rhombohedral SrLa2SnO6 [No. 146], +2% biaxial strain in the (0001) plane, other dimensions held by DD-PBE0 => theoretical energy gap 5.37 eV
rhombohedral BaBi2Al2O7 [No. 155], -3% uniaxial strain along [0001], other dimensions held by HSE06 => theoretical energy gap 4.54 eV
hexagonal TiMoS2Te2 [No. 187], +1.5% biaxial strain in the (0001) plane by r2SCAN+rVV10 => theoretical energy gap 0.00 eV
monoclinic BiTaO4 [No. 13] by HSEsol => theoretical energy gap 3.78 eV; vs lab value: BiTaO4 (phase not stated): band gap = 2.7 eV
γ-TaNO, +2.25% shear strain between [100] and [010] by revTPSS => theoretical energy gap 2.27 eV; vs lab value: unstrained TaNO (C2/m): optical gap = 2.15 eV (roughly, at an unstated temperature)
cubic ScAgZnAl [No. 216] by WC => theoretical energy gap 0.00 eV
cubic CoAu7 [No. 225] by HSE12 (remark: not the ground state) => theoretical energy gap 0.00 eV
tetragonal UGeS [No. 129] by r2SCAN => theoretical energy gap 0.00 eV